Computed values

| Formula | Space group | Case | Method | Remark | Result | expt. |
|---|---|---|---|---|---|---|
| pyrophanite (MnTiO3) | - | - | r2SCAN+D3 | D3 may have made this false; without LO-TO splitting | highest optical phonon frequency at Γ 667 cm⁻¹ | highest zone-centre phonon = 684 cm⁻¹ (ilmenite, ceramic, 300 K, Raman spectroscopy) |
| BiTeI | P3m1 | - | HSEsol | - | a-axis length 4.329 Å; c 6.940 Å | a = 4.31, c = 6.83 Å (CdI2 type (C6)) |
| antimonselite (Sb2Se3) | - | - | rVV10 | without LO-TO splitting | highest optical phonon frequency at Γ 205 cm⁻¹ | highest zone-centre phonon = 213.3 cm⁻¹ (orthorhombic Pbnm, single crystal, Raman spectroscopy) |
| antiferroelectric orthorhombic PbHfO3 | - | - | r2SCAN+rVV10 | - | bulk elastic modulus 144 GPa | bulk modulus = 142 GPa (orthorhombic perovskite) |
| NaCeP2Se6 | No. 14 | - | r2SCAN meta-GGA | - | ΔH_f -0.9 eV per atom | - |
| vacancy-ordered double perovskite Cs2TeBr6 | - | - | PBE0 | - | computed minimum vertical gap between the valence and conduction bands 3.66 eV | - |
| dolomite (CaMg(CO3)2) | - | - | r2SCAN+D3 | - | shear modulus of a randomly oriented polycrystal 48.7 GPa; effective isotropic Young modulus Y 126 GPa; isotropic Poisson's ratio 0.294; elastic stiffness constant C11 218 GPa; elastic stiffness constant C12 74.0 GPa; elastic stiffness constant C13 64.8 GPa | shear modulus = 45 GPa (dolomite), Young's modulus = 116.6 GPa (dolomite), Poisson's ratio = 0.293 (295 K, Voigt-Reuss-Hill average of measured elastic constants), C11 = 205 GPa (dolomite, 298 K), C12 = 68.5 GPa (Brillouin scattering), C13 = 57.4 GPa (dolomite, 298 K) |
| A15 Nb3Ir | - | - | optB86b-vdW | - | v_L 5.67 km s⁻¹; v_T 3.01 km s⁻¹; Debye temp. 386 K | Debye temperature = 377 K (A15) |
| Tl2TeBr6 | No. 128 | r2SCAN+rVV10 optimized structure | G0W0 from r2SCAN | - | computed minimum vertical gap between the valence and conduction bands 3.46 eV | optical gap = 2.06 eV (optical) |
| rhombohedral B4C | - | - | r2SCANh | - | high-frequency dielectric constant 7.42 | - |
| LaPd2As2 | No. 139 | - | BEEF-vdW | - | a-axis length 4.375 Å; c 10.569 Å | - |
| Ag8SnSe6 | No. 31 | at the r2SCAN geometry | HSE06 with spin-orbit coupling | it relaxed far from the starting structure | computed E_g 0.8 eV | band gap = 0.82 eV |
| LiGaO2 | No. 33 | - | vdW-DF2 | - | bulk elastic modulus 84 GPa | - |
| BaV2O6·H2O | No. 19 | - | HSE06+D3 | - | cell volume per atom 13 A^3/atom | - |
| cubic RbBH4 | No. 216 | - | r2SCANh | - | bulk elastic modulus 14 GPa | RbBH4 (Fm-3m): bulk modulus = 14.5 GPa |
| PbCuAsS3 | No. 31 | - | revPBE | - | high-frequency dielectric constant 8.42 | - |